Calculated properties

r2SCAN+rVV10 run on Bi2Ca3Te6 in R-3m finished: total magnetic moment per atom = 0.0 Bohr magnetons per atom
r2SCAN+rVV10 run on Ta2FeS6 in P-31m (remark: the magnetic order is undecided) finished: total magnetic moment per atom = 0.0 Bohr magnetons per atom
r2SCAN+rVV10 run on Bi3GeS6 in Cmc2_1 finished: volume = 25 Å³/atom
r²SCAN run on Ti4NbIn3 in P4/mmm finished: volume = 19 Å³/atom
r2SCAN+rVV10 run on Au2BaSb2 (110) in P2_1/m finished: work function Φ = 3.7 eV
r2SCAN+rVV10 run on TlAgTe in Pnma finished: density ρ = 8.76 g/cm3, energy above the convex hull of competing phases = -12 meV/atom, energy of cohesion = 2.90 eV atom⁻¹
an optimally tuned hybrid with spin-orbit coupling run on wakefieldite (VYO4) finished: calculated band gap = 5.2 eV; vs measured: band gap = 3.8 eV (zircon, single crystal, optical absorption and reflectance)
r²SCAN run on HgCuAgSiS4 in I-4 finished: formation enthalpy = -0.5 eV atom⁻¹